formula, space group, system, method, remark, result, lab value
BaAuCdGe2, I-4m2, -, DFT-PBEsol, -, average volume per atom 23 Å³/atom, -
InSeO3F, P-1, -, DFT-PBEsol, -, direction-averaged hole mass mh (harmonic mean) 1.817 m₀, -
CsCl3, No. 166, -, TPSS, -, average electron effective mass 1.73 m₀, -
VTe2, R3m, at 1.5 GPa, HSE06+D3(BJ), -, density of states within about 0.2 eV of the Fermi energy 0.146 states/eV per atom; spin polarisation near the Fermi level 80.60 %; highest spin moment of any atom 1.414 Bohr magnetons, -
ordered NaBr0.5I0.5, No. 74, -, DFT-HSE06, -, crystallographic density Dx 3.450 g/cm³; average distance from each atom to its closest neighbor 3.082 angstrom; a-axis lattice constant 8.826 angstrom; b lattice parameter 12.49 angstrom; c-axis lattice parameter 8.828 angstrom, -
tetragonal RuTa, -, (100) plane strained biaxially by +0.5%, DFT-r2SCAN, -, average volume per atom 16 Å³/atom, unstrained RuTa (P4/mmm): volume 15.96 Å³/atom (diffraction)
Hf3S3Se2Te, P3m1, -, HSE06+D3(BJ), doubtful: it includes the strain energy of another functional's geometry, formation energy from the elements -1.6 eV per atom, -
Al3In3Se2Te4, No. 8, "ε_biax = +1% in the (001) plane, all other strains zero", HSE06+D3, -, calculated E_gap 1.9 eV, -
Co3PdPt2, No. 156, -, DFT-r2SCAN, -, density of states within about 0.2 eV of the Fermi energy 0.855 states/eV per atom; spin polarisation near the Fermi level -62.50 %; modulus of rigidity (Hill average) 83.78 GPa; VRH Young's modulus 222.3 GPa; stiffness matrix element C11 371.5 GPa; stiffness matrix element C12 146.5 GPa, -
ordered MgS0.25Se0.75, No. 38, (001) plane strained biaxially by +3.6%, DFT-PBEsol, -, average electron effective mass 0.20 m₀, -
Ni8Fe3Mn, No. 69, -, DFT-HSE06, -, density of states within about 0.4 eV of the Fermi energy 0.261 states/eV per atom; spin polarisation near the Fermi level -17.92 %; highest spin moment of any atom 3.829 Bohr magnetons, -
CaAg2SiS4, No. 31, (001) plane strained biaxially by +3%, DFT-PBEsol, -, average volume per atom 23 Å³/atom, -